crystal, method, V/N [Å³ per atom], experimental value
alpha-Ga4GeO8, r²SCAN, 10.8, volume 10.84 Å³/atom (diffraction)